DFT results

Within DFT (r2SCAN), CuAgCoBr4 (space group I-4) (+3% uniaxial strain along [110]) is found to have a lowest zone-centre optic mode frequency (negative when imaginary) of 34.74 1/cm. Within DFT (r2SCAN), Mg<sub>4</sub>Cd<sub>2</sub>TeSe<sub>5</sub> (space group P1) is found to have a static ε<sub>r</sub> of 7.8. wurtzite ZnTe (+3% biaxial strain in the (11-20) plane, other dimensions held) was studied in DFT (r2SCAN), where its strain energy per atom equals 17.75 meV per atom and its direction-averaged in-plane stress σ<sub>ip</sub> (positive for tension) equals 3.105 GPa. Within MACE-MPA-0 (machine-learned potential), Ba<sub>2</sub>FeTaO<sub>6</sub> (space group Fm-3m) (on the lattice of Ba2AlTaO6) (remark: without LO-TO splitting) is found to have a maximum zone-center phonon frequency (no LO-TO splitting) of 768 1/cm. TaNb<sub>2</sub>Ti<sub>2</sub>N<sub>5</sub> (space group P3m1) was studied in DFT (PBEsol), where its heat of formation equals -1.44 eV/atom. In<sub>2</sub>HgTe<sub>2</sub> (space group P2<sub>1</sub>/m) was studied in DFT (PBEsol), where its a equals 6.097 Å, its length of lattice vector b equals 4.256 Å, its unit-cell parameter c equals 11.52 Å, its D<sub>calc</sub> equals 7.662 g cm⁻³, its avg. NN distance r<sub>NN</sub> equals 2.980 Å and its angle between the a and c axes of the conventional cell equals 96.25 °. Within DFT (PBEsol), CdLaZnIn₂ (space group I4mm) (remark: without LO-TO splitting) is found to have a maximum zone-center phonon frequency (no LO-TO splitting) of 218 1/cm. Within DFT (PBEsol), NaLaGeO4 (space group P4/nmm) (on the lattice of NaLaHfO4) (remark: doubtful: two programs disagree under PBEsol) is found to have a calculated band-gap energy of 1.39 eV. YAl (space group Pm-3m) was studied in DFT (r2SCAN) (remark: without LO-TO splitting), where its maximum zone-center phonon frequency (no LO-TO splitting) equals 236 1/cm. Ca<sub>3</sub>Y<sub>2</sub>ScPt<sub>6</sub> (space group C2) was studied in r2SCAN+SOC, where its density of states within about 0.4 eV of the Fermi energy equals 0.465 states/eV per atom and its mixing enthalpy with respect to Amm2 CaYPt<sub>2</sub> and Amm2 CaScPt<sub>2</sub> equals 3.701 meV per atom. Within r2SCAN+rVV10, B2 RhIn is found to have an average volume per atom of 16.4 A^3/atom. When it is measured, the volume is 16.32 Å³/atom (diffraction). AgCuHgGeSe<sub>4</sub> (space group I-4) (+1% biaxial strain in the (100) plane, other dimensions held) was studied in HISS, where its calculated band-gap energy equals 0.89 eV. Within PET-OMAD-S (machine-learned potential), SbB<sub>3</sub>O<sub>6</sub> (space group C2) is found to have an average volume per atom of 11.2 A^3/atom. Within SCAN, CoGe<sub>2</sub>Al<sub>6</sub> (space group P-62m) is found to have a heat of formation of -0.17 eV/atom. Within DFT (r2SCAN), CdZn4Se4Te (space group R3m) (+0.8% biaxial strain in the (11-20) plane) is found to have an average volume per atom of 25.2 A^3/atom. Within DFT (PBEsol), CaLaPd (space group I4mm) is found to have a density of states within about 0.2 eV of the Fermi energy of 1.193 states/eV per atom, an average Fermi velocity of 2.754 10⁵ m/s, a polycrystalline shear modulus in the Voigt-Reuss-Hill approximation of 16.11 GPa, a VRH-averaged elastic modulus E of 41.86 GPa, a c<sub>11</sub> of 70.84 GPa and a c<sub>12</sub> of 24.02 GPa. Na2CaHfTe4 (space group P2/m) (at 6 GPa) was studied in PET-MAD-S 1.6 (machine-learned potential) (remark: without LO-TO splitting), where its maximum zone-center phonon frequency (no LO-TO splitting) equals 247 1/cm. Hf<sub>2</sub>TiCoV<sub>4</sub>Ge<sub>4</sub> (space group Amm2) was studied in hybrid DFT (HSE06), where its average volume per atom equals 15.4 A^3/atom. ordered InP<sub>0.4</sub>As<sub>0.4</sub>Sb<sub>0.2</sub> (space group R3m) was studied in GFN1-xTB (tight binding), where its average volume per atom equals 28.5 A^3/atom. Within BEEF-vdW, PdTe2 (space group P-3m1) is found to have an average volume per atom of 26.1 A^3/atom. As measured, PdTe2 (P-3m1) has a volume of 23.90 Å³/atom (113 K, diffraction). Mg2Y2CuAu3 (space group I4mm) was studied in HSE12s, where its average volume per atom equals 20.3 A^3/atom. Within SCAN, GaB<sub>2</sub>NSb<sub>2</sub> (space group P3m1) is found to have a calculated band-gap energy of 0.00 eV. Within hybrid DFT (HSE06), ZnVN<sub>2</sub> (space group R-3m) (on the lattice of MgVN2) is found to have a calculated band-gap energy of 0.00 eV. Within DFT (r2SCAN), TaWB (space group Cmcm) is found to have a density of states within about 0.2 eV of the Fermi energy of 0.286 states/eV per atom, a direction-averaged Drude plasma frequency of 4.664 eV and a direction-averaged ρλ of 15.45 10⁻¹⁶ Ω m².